Calculated properties

When Nb₂MoRu₉ (space group No. 123) (at 4 GPa) is calculated with r²SCAN, the cell parameter a is 3.840 Å, the lattice constant c is 11.56 Å, the density is 11.61 g/cm³, the mean nearest-neighbour (NN) spacing is 2.697 Å, the shortest Ru–X distance (X in the first shell) is 2.682 Å and the maximum distance from Ru to its first-shell neighbors is 2.767 Å. Measurements on unstrained Ni2CuSn (Fm-3m) find a volume of 13.05 Å³/atom (diffraction). We ran PBEsol on Ni₂CuSn (space group No. 160) (+2% biaxial strain in the (0001) plane) and found that its mean atomic volume is 13.2 Å³ per atom. We ran LAK on LuYAl2O6 (space group P4/mmm) (at 1.5 GPa) and found that its mean atomic volume is 10.0 Å³ per atom. We ran r²SCAN on Ag2ZnSnS4 (space group Pmn21) and found that its G_H is 17.66 GPa, its isotropic Young's modulus in the Voigt–Reuss–Hill (VRH) scheme is 48.27 GPa, its Poisson's ratio (Hill) is 0.367, its longitudinal acoustic velocity (polycrystalline average) is 4.194 km s⁻¹ and its transverse wave speed c_T in a polycrystalline solid is 1.923 km s⁻¹. When GdAu₂Sn₄ (space group No. 62) is calculated with PBE+U, the maximum local spin moment is 6.970 μB. We ran MS2 on a freestanding sheet of boron nitride and found that its computed smallest direct gap is 5.249 eV. When Si4GeSn3 (space group P2) is calculated with LDA, the N(E) within ~0.2 eV of E_F is 0.023 states/eV per atom. We ran PET-OMat-S (machine-learned potential) on Mn₂CO (space group No. 166) and found that its G_H is 53.96 GPa, its isotropic Young's modulus in the Voigt–Reuss–Hill (VRH) scheme is 139.5 GPa, its elastic stiffness c11 is 189.6 GPa, its elastic stiffness c12 is 56.85 GPa, its elastic stiffness c13 is 77.97 GPa and its elastic stiffness c33 is 208.2 GPa. In experiments on Cu2O (Pn-3m), the highest zone-centre phonon is 79 meV (Γ4- (Γ15-) mode). When Cu2O (space group Pn-3m) is calculated with MACE-MPA-0+D3(BJ) (machine-learned potential) (remark: without LO-TO splitting), the highest-frequency Γ mode without LO–TO splitting is 632 cm^-1. We ran PBE on Ba3Mn4Pt4 (space group Cmcm) and found that its mean atomic volume is 24.2 Å³ per atom. When TaMo (space group No. 65) is calculated with PBE, the density is 13.61 g/cm³, the mean nearest-neighbour (NN) spacing is 2.759 Å, the cell parameter a is 3.233 Å, the b lattice parameter is 4.673 Å, the lattice constant c is 4.473 Å and the average Ta-site bond length (8 nearest neighbors) is 2.800 Å. When a sheet of Ge2MnS4 is calculated with rev-vdW-DF2, the mean nearest-neighbour (NN) spacing is 2.387 Å, the vertical height h between the lowest and highest atoms is 10.51 Å, the cell parameter a is 3.452 Å and the average S-site bond length (3 nearest neighbors) is 2.386 Å. We ran PBE on V₄CN₃ (space group No. 65) and found that its N(E) within ~0.2 eV of E_F is 0.769 states/eV per atom, its G_H is 163.8 GPa, its isotropic Young's modulus in the Voigt–Reuss–Hill (VRH) scheme is 416.6 GPa, its Poisson's ratio (Hill) is 0.272, its longitudinal acoustic velocity (polycrystalline average) is 9.286 km s⁻¹ and its transverse wave speed c_T in a polycrystalline solid is 5.198 km s⁻¹. When ScNbN₂O (space group No. 65) is calculated with PET-OMAD-S (machine-learned potential), the mean atomic volume is 16.1 Å³ per atom. When Rb2PtC2 (P-3m1) is measured, the highest zone-centre phonon is 1833 cm⁻¹ (powder, Raman). When Rb2PtC2 (space group P-3m1) is calculated with AM05 (remark: without LO-TO splitting), the highest-frequency Γ mode without LO–TO splitting is 1785 cm^-1. We ran PBEsol on ordered Hf₀.₅Zr₀.₅O₂ (space group No. 5) and found that its mean atomic volume is 10.9 Å³ per atom.